First-principles data

| Formula | Symmetry | System | Method | Computed E_g^dir [eV] | measured |
|---|---|---|---|---|---|
| ZnSc₂O₄ spinel | - | - | HSE06 | 4.859 | - |
| wurtzite ZnTe | #186 | (112̄0) in-plane biaxial strain of +3% | LDA | 0.567 | ZnTe (P63mc): band gap 2.3 eV (nanostructure, micro-photoluminescence of single nanowires at room temperature) |
| β-KrF₂ | - | - | LDA | 2.688 | - |
| Pb4CdTe5 | I4/m | - | r2SCAN | 1.373 | - |
| Ba₃SrGe₂S₈ | #6 | lattice parameters set to Ba₃SrGe₂Se₈ values | B3LYP | 3.790 | - |
| GaAl5N5P | R3 | - | SG4 | 2.094 | - |
| YScAlN₃ | #156 | - | HSE06 | 2.646 | - |
| Pb₂CdSn₂S₅ | #166 | - | HSE06 | 0.677 | - |
| Zn₂STe | #156 | - | r2SCAN | 0.724 | - |
| ScCuSnS₃ | #11 | - | r2SCAN | 1.431 | - |
| InCl | #63 | (001) in-plane biaxial strain of +1.5% | HSE06 | 1.952 | - |
| Cs₂TlCl₃ | #71 | (001) in-plane biaxial strain of -0.75% | WC | 4.036 | - |
| CsPbCO₃F | #187 | - | mBJ | 5.295 | - |
| Y₂C₃N₆ | #12 | - | SCAN | 2.968 | - |
| ScO₂ | #12 | +3% [100] uniaxial strain | BLYP | 3.117 | - |
| SiTe | Cmc21 | -2% biaxial strain in the (010) plane | evGW@r²SCAN | 1.203 | - |